zinc silicon nitride (ZnSiN₂) (R3m) by MACE-MPA-0+D3(BJ) (machine-learned potential) → G_Hill 89.32 GPa, Hill-averaged Young's modulus 229.6 GPa, elastic tensor component C11 314.5 GPa, elastic tensor component C12 113.7 GPa, elastic tensor component C13 87.64 GPa, elastic tensor component C33 401.0 GPa
InSe (Fm-3m), on the lattice of InTe by MACE-MPA-0 (machine-learned potential) → G_Hill 5.94 GPa, Hill-averaged Young's modulus 16.51 GPa, elastic tensor component C11 26.66 GPa, elastic tensor component C12 24.15 GPa, elastic tensor component C44 14.34 GPa
CdHgTe₂ (P3m1) by PET-OMat-S+D3(BJ) (machine-learned potential) → G_Hill 12.54 GPa, Hill-averaged Young's modulus 34.09 GPa, elastic tensor component C11 58.18 GPa, elastic tensor component C12 35.71 GPa, elastic tensor component C13 26.54 GPa, elastic tensor component C33 69.87 GPa
nickel (Ni) by EAM (force field) → G_Hill 83.92 GPa, Hill-averaged Young's modulus 218.1 GPa, elastic tensor component C11 241.2 GPa, elastic tensor component C12 151.2 GPa, elastic tensor component C44 127.3 GPa, Poisson's ratio (Hill) 0.299 [lab value: shear modulus = 75.8 GPa (polycrystal, 293 K, soft), Young's modulus = 199.5 GPa (soft), C11 = 250 GPa (single crystal, 298 K, demagnetised), C12 = 150 GPa (fcc, single crystal, 300 K), C44 = 125 GPa (fcc), Poisson's ratio = 0.31 (293 K)]
Ni₃Ag₂Cu (P3m1) by PET-OMat-S (machine-learned potential) → G_Hill 45.86 GPa, Hill-averaged Young's modulus 123.9 GPa, elastic tensor component C11 212.3 GPa, elastic tensor component C12 120.7 GPa, elastic tensor component C13 89.80 GPa, elastic tensor component C33 225.8 GPa
cubic SrMoO3 (Pm-3m) by SevenNet-0 (machine-learned potential) → G_Hill 23.45 GPa, Hill-averaged Young's modulus 66.96 GPa, elastic tensor component C11 171.0 GPa, elastic tensor component C12 146.1 GPa, elastic tensor component C44 35.76 GPa, Poisson's ratio (Hill) 0.428 [lab value: shear modulus = 70 GPa (cubic perovskite)]
MnFe₂Pd₃Ni₆ (Pmm2) by PET-OMat-S (machine-learned potential) → G_Hill 78.47 GPa, Hill-averaged Young's modulus 203.1 GPa, Poisson's ratio (Hill) 0.294, polycrystalline longitudinal elastic wave velocity v_l 5.362 km/s, transverse elastic wave velocity in the polycrystal 2.896 km/s, Debye temperature Θ_D from the average sound velocity 415.8 K
magnesium silicon nitride (MgSiN₂) (P3m1) by SevenNet-l3i5 (machine-learned potential) → G_Hill 66.88 GPa, Hill-averaged Young's modulus 176.1 GPa, elastic tensor component C11 292.1 GPa, elastic tensor component C12 145.1 GPa, elastic tensor component C13 76.87 GPa, elastic tensor component C33 271.3 GPa [lab value: MgSiN2 (Pna21): shear modulus = 113 GPa (powder), Young's modulus = 281 GPa (ceramic)]
HfAlC₂ (P4/mmm) by PET-OMAD-S (machine-learned potential) → G_Hill 109.4 GPa, Hill-averaged Young's modulus 280.1 GPa, elastic tensor component C11 402.1 GPa, elastic tensor component C12 140.6 GPa, elastic tensor component C13 111.1 GPa, elastic tensor component C33 384.8 GPa
magnesium chloride (MgCl₂) (I4̄2d) by DFT (PBE) → G_Hill 2.64 GPa, Hill-averaged Young's modulus 6.52 GPa, elastic tensor component C11 7.41 GPa, elastic tensor component C12 -0.03 GPa, elastic tensor component C13 4.32 GPa
TaNb2P3 (P-3m1) by SevenNet-0 (machine-learned potential) → G_Hill 19.77 GPa, Hill-averaged Young's modulus 56.89 GPa, elastic tensor component C11 189.4 GPa, elastic tensor component C12 124.8 GPa, elastic tensor component C13 169.5 GPa, elastic tensor component C33 193.2 GPa
TaNbC₂ (Cm) by PET-OMat-S (machine-learned potential) → G_Hill 170.0 GPa, Hill-averaged Young's modulus 428.7 GPa
cubic lead zirconate by DFT (PBEsol) → G_Hill 82.99 GPa, Hill-averaged Young's modulus 214.1 GPa, elastic tensor component C11 326.6 GPa, elastic tensor component C12 91.54 GPa, elastic tensor component C44 65.56 GPa [lab value: C11 = 180.3 GPa (cubic perovskite, single crystal, paraelectric phase, softened close to the antiferroelectric transition temperature, Brillouin light scattering), C44 = 62.6 GPa (cubic perovskite, single crystal, paraelectric phase, close to the antiferroelectric transition temperature, Brillouin light scattering)]
Sc2InN3 (I4/mmm) by PET-OMat-S (machine-learned potential) → G_Hill 117.3 GPa, Hill-averaged Young's modulus 288.9 GPa, elastic tensor component C11 364.5 GPa, elastic tensor component C12 66.96 GPa, elastic tensor component C13 116.8 GPa, elastic tensor component C33 283.9 GPa
GaSc₂In₂N₅ (R3m) by PET-OMAD-S+D3(BJ) (machine-learned potential) → G_Hill 102.0 GPa, Hill-averaged Young's modulus 262.1 GPa, elastic tensor component C11 360.1 GPa, elastic tensor component C12 146.3 GPa, elastic tensor component C13 112.4 GPa, elastic tensor component C33 367.7 GPa
3C-SiC (F-43m) by PET-OMAD-S (machine-learned potential) → G_Hill 173.5 GPa, Hill-averaged Young's modulus 409.3 GPa, elastic tensor component C11 370.3 GPa, elastic tensor component C12 134.1 GPa, elastic tensor component C44 224.6 GPa, Poisson's ratio (Hill) 0.179 [lab value: shear modulus = 186 GPa (β), Young's modulus = 466 GPa (β, CVD material, approximate value), C11 = 390 GPa (cubic), C12 = 142 GPa (zinc blende (3C, beta), quoted earlier experiment), C44 = 236 GPa, Poisson's ratio = 0.19 (β)]
2H-tungsten ditelluride by r²SCAN+rVV10 → G_Hill 32.35 GPa, Hill-averaged Young's modulus 76.66 GPa, elastic tensor component C11 139.1 GPa, elastic tensor component C12 28.19 GPa, elastic tensor component C13 11.38 GPa [lab value: WTe2 (Pmn21): Young's modulus = 149.1 GPa (monolayer)]
hexagonal sodium bismuthide (P6₃/mmc) by DFT (LDA) (remark: doubtful) → G_Hill 11.98 GPa, Hill-averaged Young's modulus 30.16 GPa, elastic tensor component C11 41.82 GPa, elastic tensor component C12 17.55 GPa, elastic tensor component C13 4.80 GPa, elastic tensor component C33 50.08 GPa
FeCuSi₂ (Pmn2₁) by PET-OMat-S (machine-learned potential) (remark: doubtful: it relaxed to a cell whose proportions differ from the given one's by over 8%) → G_Hill 64.14 GPa, Hill-averaged Young's modulus 167.7 GPa
PdNi₂ZnSb₄ (P2/m) by MACE-MPA-0 (machine-learned potential) → G_Hill 36.38 GPa, Hill-averaged Young's modulus 96.23 GPa
SbY3O6 (R3) by SevenNet-l3i5+D3(BJ) (machine-learned potential) → G_Hill 40.21 GPa, Hill-averaged Young's modulus 106.1 GPa, elastic tensor component C11 186.5 GPa, elastic tensor component C12 109.8 GPa, elastic tensor component C13 62.70 GPa, elastic tensor component C33 103.8 GPa
TaWCN (Pmm2) by MACE-MPA-0 (machine-learned potential) → G_Hill 114.3 GPa, Hill-averaged Young's modulus 304.5 GPa
Cs₂AuPCl₆ (P4/mmm) by DFT (PBEsol) → G_Hill 14.50 GPa, Hill-averaged Young's modulus 37.68 GPa, elastic tensor component C11 78.97 GPa, elastic tensor component C12 31.55 GPa, elastic tensor component C13 14.90 GPa, elastic tensor component C33 33.60 GPa
PtPdNi₂ (I4/mmm) by SevenNet-0 (machine-learned potential) → G_Hill 58.11 GPa, Hill-averaged Young's modulus 159.6 GPa, elastic tensor component C11 262.1 GPa, elastic tensor component C12 177.9 GPa, elastic tensor component C13 197.2 GPa, elastic tensor component C33 226.2 GPa
AgAuSe (Cmcm) by DFT (PBEsol) (remark: doubtful) → G_Hill 10.94 GPa, Hill-averaged Young's modulus 30.06 GPa, Poisson's ratio (Hill) 0.374, polycrystalline longitudinal elastic wave velocity v_l 2.355 km/s, transverse elastic wave velocity in the polycrystal 1.058 km/s, Debye temperature Θ_D from the average sound velocity 127.3 K
gallium phosphide (GaP) by DFT (PBE) → G_Hill 49.08 GPa, Hill-averaged Young's modulus 122.0 GPa, elastic tensor component C11 125.1 GPa, elastic tensor component C12 55.86 GPa, elastic tensor component C44 61.99 GPa, Poisson's ratio (Hill) 0.242 [lab value: shear modulus = 56.5 GPa, Young's modulus = 140 GPa, C11 = 141.2 GPa (zincblende, single crystal, 300 K, n-type, 1-8e16 cm-3), C12 = 62.53 GPa (zincblende, single crystal, 300 K, n-type, 1-8e16 cm-3), C44 = 70.5 GPa (cubic, single crystal), Poisson's ratio = 0.31 (single crystal)]
PtAg (P4/mmm) by PET-OMAD-S (machine-learned potential) → G_Hill 57.08 GPa, Hill-averaged Young's modulus 155.0 GPa, elastic tensor component C11 323.8 GPa, elastic tensor component C12 94.15 GPa, elastic tensor component C13 146.4 GPa, elastic tensor component C33 220.5 GPa
In₂Ga₃Al₃N₈ (Pm) by PET-OMAD-S (machine-learned potential) → G_Hill 85.01 GPa, Hill-averaged Young's modulus 218.5 GPa
barium aluminum tantalate (Ba₂AlTaO₆) (Fm3̄m) by DFT (PBEsol) → G_Hill 105.2 GPa, Hill-averaged Young's modulus 263.3 GPa, elastic tensor component C11 276.8 GPa, elastic tensor component C12 125.9 GPa, elastic tensor component C44 131.5 GPa
Ge3C (P3m1) by GFN1-xTB (tight binding) → G_Hill 36.38 GPa, Hill-averaged Young's modulus 96.75 GPa, elastic tensor component C11 136.0 GPa, elastic tensor component C12 76.87 GPa, elastic tensor component C13 58.61 GPa, elastic tensor component C33 195.9 GPa
KSr₂AsI₂ (P6̄m2) by PET-OMAD-S (machine-learned potential) → G_Hill 12.32 GPa, Hill-averaged Young's modulus 31.14 GPa, elastic tensor component C11 36.82 GPa, elastic tensor component C12 19.00 GPa, elastic tensor component C13 10.52 GPa, elastic tensor component C33 43.97 GPa
Al₃AsSb₂ (P3m1) by PET-OMat-S (machine-learned potential) → G_Hill 30.42 GPa, Hill-averaged Young's modulus 76.54 GPa, elastic tensor component C11 97.37 GPa, elastic tensor component C12 32.91 GPa, elastic tensor component C13 26.23 GPa, elastic tensor component C33 109.4 GPa